Calculated properties

Compound, Space group, Case, experiment, Functional, Average volume per atom [Å3/atom]
KAlO2, Pna2_1, -, KAlO2 (Pbca): volume 14.35 Å³/atom (diffraction), DFT-PBEsol, 14.5
K2CdSnS4, I-4, -, -, DFT (r2SCAN), 28.8
VPtGe, P2_1/m, -, -, BEEF-vdW, 14.9
MoPAs, Cmc21, -, -, hybrid DFT (HSE06), 15.5
AgCuAl2Te4, I-4, -, -, DFT-PBEsol, 28.3
Ba2Al, I4/mmm, -, -, hybrid DFT (HSE06), 45.7
Si4C3Ge, Pmm2, at 6 GPa, -, DFT (LDA), 11.7
Ru4CoAl5, P4/mmm, -, -, r2SCAN-L, 13.0
BeCd2S3, I-4m2, -, -, TM, 20.9
CdAl4P4Te, R3m, -, -, PET-OMAD-S (machine-learned potential), 22.5
ordered GaP0.75Sb0.25, P-43m, -, -, GFN1-xTB (tight binding), 23.9
ordered In0.5Al0.5Se, R3m, -, -, AM05, 23.3